Ba6ZrTi4TaN12 (P21/m), (100) surface by DFT (r2SCAN) -> CH4 adsorption energy ΔE_ads in the molecular state from r2SCAN -0.12 eV
ZnInAl4As5Te (Pmc21) by DFT (r2SCAN) -> ΔHf -0.55 eV atom⁻¹
B2 RuGa by DFT (r2SCAN) -> ΔHf -0.33 eV atom⁻¹; vs experiment: formation enthalpy = -70.8 kJ/mol (powder, high-temperature direct synthesis calorimetry)
Hf2Al3C4 (P63/mmc), (0001) surface by RPBE (remark: on the Al side of (0001), next to Al, C and Hf) -> final-state energy EFS for N2 dissociation (adjacent fragments, RPBE) 0.55 eV